We ran DFT (r2SCAN) on NaCl-type scandium phosphide and found that its volume is 18.8 Å³ per atom. Measurements on it find a volume of 18.74 Å³/atom (diffraction).